Calculated properties

1T-S₂Ti, uniaxial strain ∥ [112̄0]: -2% by HSE06+D3(BJ) → min. optical phonon freq. at Γ (imag. as negative) 141.8 cm-1
AsPt₅Y (P4/mmm) by PBEsol → min. optical phonon freq. at Γ (imag. as negative) 81.26 cm-1, ab-plane electron-phonon resistivity at room temperature 22.47 μΩ-cm, c-axis electron-phonon resistivity at room temperature 16.59 μΩ-cm, λ_ep 0.194, electronic MFP λ_e (T = 300 K) 25.84 nm
FeNbO₄ (Pnc2), in the ScNbO₄ lattice by evGW@r²SCAN → calculated band-gap energy 4.35 eV; vs experiment: unstrained FeNbO4 (alloy, Pbcn): band gap 2.08 eV (photoelectrochemical spectral response)
HfFe4Pd (F-43m), +6.75% shear strain between [110] and [001] by r²SCAN+rVV10 → electronic density of states near the Fermi level (within about 0.2 eV) 0.691 states/eV per atom, spin polarisation of the electronic states near the Fermi level -63.20 %, maximum spin magnetic moment on a single atom 2.680 μ_B, E_strained − E_unstrained 18.55 meV per atom, stress in shear 6.578 GPa
CdSTe₃Zn₃ (Cm) by PBEsol → average volume per atom 26.9 Å^3/atom
LaLu2Cu (P4mm) by HSE06 → E_f -0.06 eV per atom
MnCoS2 (P-4m2) by SOGGA → electronic density of states near the Fermi level (within about 0.2 eV) 0.686 states/eV per atom, average v_F 2.192 10⁵ m/s
CaO₆PbZr₂ (Imm2) by r²SCAN+rVV10 → average volume per atom 13.5 Å^3/atom
AsIn₄NP₂ (R3m), at 8 GPa by r2SCAN (remark: without LO-TO splitting) → highest Γ-point phonon frequency 542 cm-1
MgTi3C (Pm-3m) by PET-MAD-S 1.6 (machine-learned potential) → arithmetic mean of the Voigt and Reuss shear moduli 90.65 GPa, Young's modulus (Voigt–Reuss–Hill average) 228.3 GPa, elastic stiffness constant C11 287.2 GPa, elastic stiffness constant C12 93.29 GPa, elastic stiffness constant C44 86.68 GPa, Poisson's ratio (Voigt–Reuss–Hill average) 0.259
h-BN (P63/mmc), +1% uniaxial strain along [11-20], other dimensions held by rev-vdW-DF2 → min. optical phonon freq. at Γ (imag. as negative) 49.34 cm-1
EuSi₂ (P6/mmm) by PBEsol+U (remark: not the ground state; doubtful: differences from other cells or methods may come from unequal k-meshes, smearings or other settings; without LO-TO splitting) → highest Γ-point phonon frequency 427 cm-1
Zr3WSi2 (Fmm2) by r²SCAN+SOC → average volume per atom 17.8 Å^3/atom
Co₃NiSi₄ (R3) by r2SCAN → calculated band-gap energy 0.00 eV
Al₅AsP₄ (R3m), in the Ga₅P₄As lattice by r2SCAN → average nearest-neighbour interatomic distance 2.368 Å, avg. NN distance at the Al site (4 neighbors) 2.379 Å
AlB₆Nb₂ (P6/mmm) by LDA → electronic density of states near the Fermi level (within about 0.2 eV) 0.235 states/eV per atom